Ni2Pd2Au (Pmmm), 1 + 1 superlattice by GGA-PBEsol → density 12.96 g/cm³, mean distance to the nearest neighbour 2.611 Å, lattice constant a 2.736 Å, lattice constant b 3.522 Å, lattice constant c 14.02 Å, mean distance from Ni to its 11 nearest neighbours 2.630 Å
Cr2Ir2CoNi (Pm), 1 + 1 superlattice by r²SCAN → formation energy 0.03 eV per atom
monoclinic NbTaZrN (P21/m), 2 + 2 superlattice by GGA-PBEsol → reflectance at 589 nm 60.36 %, refractive index at 589 nm 2.676, extinction coefficient at 589 nm 3.673, refractive index at 193 nm 1.607, extinction coefficient at 193 nm 2.431
tetragonal AgRhW2 (P4/mmm) by PET-MAD-S 1.6 (machine-learned potential) → shear modulus (Hill average) 70.26 GPa, Young's modulus (Hill average) 191.2 GPa, elastic constant C11 289.6 GPa, elastic constant C12 273.6 GPa, elastic constant C13 141.5 GPa, elastic constant C33 370.0 GPa
orthorhombic Sn2Hf (Cmcm) by r²SCAN → calculated band gap 0.00 eV
hexagonal GaSc2S (P63/mmc) by PBEsol+SOC → density of states within about 0.4 eV of the Fermi level 0.545 states/eV per atom
Mg4ZnHgAs4 (P3m1), 2 + 2 superlattice by PET-OMat-S (machine-learned potential) → formation energy -0.38 eV per atom
rhombohedral Y2CSe (R3m) by GGA-PBEsol → volume 19.6 Å³ per atom
rhombohedral TmCsO2 (R-3m) by SevenNet-0 (machine-learned potential) → volume 18.2 Å³ per atom
Zr4Ni (I4/m) by MACE-MPA-0 (machine-learned potential) → bulk modulus 105 GPa
orthorhombic Ga2InCuLa (Imm2) by GGA-PBEsol → volume 20.1 Å³ per atom
hexagonal MnZrGeC (P-6m2) by PET-OMat-S (machine-learned potential) → elastic constant C44 100.6 GPa, highest zone-centre vibration of the computed cell 585.3 cm⁻¹, Poisson's ratio (Hill average) 0.270, longitudinal speed of sound in a polycrystal 5.981 km/s, transverse speed of sound in a polycrystal 3.356 km/s, elastic Debye temperature 464.1 K
NbNiPd (Pmmm), 1 + 1 superlattice by TPSS → formation energy -0.31 eV per atom
USbSe (P4/nmm) by DFT-LDA → calculated band gap 0.00 eV
B19 AuTi martensite by LDA (VWN) (remark: doubtful: the result may owe much to the strain of another method's geometry) → largest spin moment on one atom 0.380 μB; vs expt.: ordered moment = 0.15 μB (orthorhombic Pmma, for Ti, neutron diffraction)
trigonal Bi2Sc3Te (P-3m1) by PET-OMAD-S (machine-learned potential) → formation energy -0.91 eV per atom